Simulation summary

formula, space group, case, functional, volume [Å3/atom], observed
Li₂TlAsI₆, R3̄, uniaxial strain ∥ [0001]: +1%, optB88-vdW, 37.9, -
HfNbN₂, Pmma, -, PBEsol, 10.9, -
BeZnSe₂, Pmn2₁, -, PBEsol, 19.5, -
AlCd, P3̄m1, superlattice with a 2 + 2 repeat, HSE12s, 20.0, -
TlCl2Br, Cm, at 1.5 GPa, r2SCAN+D3(BJ), 27.4, -
SrZn₂, P6/mmm, -, HSE06, 25.9, SrZn2 (Imma): volume = 24.28 Å³/atom (diffraction)
Hf₂AlN, C2/m, -, BEEF-vdW, 15.9, -
antifluorite dicalcium silicide, -, uniaxial strain ∥ [001]: +3%, PET-MAD-S 1.6 (machine-learned potential), 31.2, -
Sb₄Se₃, R3̄m, uniaxial strain ∥ [11̄00]: -2%, rVV10, 29.5, -
silicon dioxide, R32, 10 GPa, SevenNet-0 (machine-learned potential), 13.8, SiO2 (P3221) at ambient pressure: volume = 12.57 Å³/atom (diffraction)
YCuIn5, P4/mmm, -, SevenNet-l3i5 (machine-learned potential), 23.9, -
PbSnZn₂Te₄, C2/m, -, PET-MAD-S 1.6 (machine-learned potential), 28.1, -